Computed values

Calculations on Sr2NiAg [P63/mmc] with DFT (PBEsol) yield a volume of 31.6 Å³/atom.
With DFT (PBEsol), we obtain for L10 CoPt (-0.75% biaxial strain in the (001) plane) a volume of 12.8 Å³/atom. In the lab, unstrained CoPt (P4/mmm) shows a volume of 13.34 Å³/atom (diffraction).
With r2SCAN0, we obtain for ZnSiSbP [I212121] a calculated smallest direct gap of 1.872 eV.
Calculations on Ga5C3N [P63mc] with PET-MAD-S 1.6+D3(BJ) (machine-learned potential) (remark: without LO-TO splitting) yield a top optical phonon of 724 cm-1.
Calculations on Ag5Cu3 [P2/m] with N12 yield a density of states within about 0.2 eV of the Fermi level of 0.300 states/eV per atom.
With rev-vdW-DF2, we obtain for RbAu2PSe4 [I222] (+0.75% biaxial strain in the (001) plane) a calculated smallest direct gap of 1.420 eV.
With r2SCAN meta-GGA, we obtain for RhPt2AlGa [Cmmm] (+2.4% biaxial strain in the (100) plane, other dimensions held) a density of states within about 0.2 eV of the Fermi level of 0.252 states/eV per atom, an energy relative to the unstrained cell of 21.57 meV/atom and a mean in-plane stress, positive in tension of 9.327 GPa.
Calculations on zinc-blende cadmium sulfide with DFT (PBEsol) yield a hole mass (harmonic mean over directions) of 0.270 m_e, a shear modulus (Hill average) of 17.69 GPa, a Young's modulus (Hill average) of 48.41 GPa, a Poisson's ratio (Hill average) of 0.368, a longitudinal speed of sound in a polycrystal of 4.195 km/s and a transverse speed of sound in a polycrystal of 1.915 km/s. Experimentally, CdS (P63mc) has a hole mass of 0.8 m_e (density-of-states), a shear modulus of 15 GPa and a Poisson's ratio of 0.364 (isotropic average of measured elastic constants). Experimentally, CdS (hexagonal, P63mc) has a Young's modulus of 42 GPa (polycrystal, 293 K). Experimentally, CdS (hexagonal, class 6mm, P63mc) has a transverse speed of sound of 1800 m/s (piezoelectrically stiffened shear mode v4D). Experimentally, CdS (wurtzite, P63mc) has a longitudinal speed of sound of 4.24 km/s.
With HISS, we obtain for GdCoGe3 [I4mm] a calculated band gap of 0.00 eV.
Calculations on thiourea [P21/c] with r2SCAN+D4 yield a calculated band gap of 4.69 eV.
Calculations on Co2NiCu [P21/m] (+3% uniaxial strain along [100]) with SOGGA yield a net moment of 0.93 μB/atom.
With HSE06 hybrid DFT, we obtain for pyrite-type GeN2 (-3% uniaxial strain along [111], other dimensions held) an onset of strong absorption (10 per μm) of 5.477 eV, a reflectance at 589 nm of 16.64 %, a refractive index at 589 nm of 2.378, an extinction coefficient at 589 nm of 0.000, a refractive index at 193 nm of 2.934 and an extinction coefficient at 193 nm of 0.333.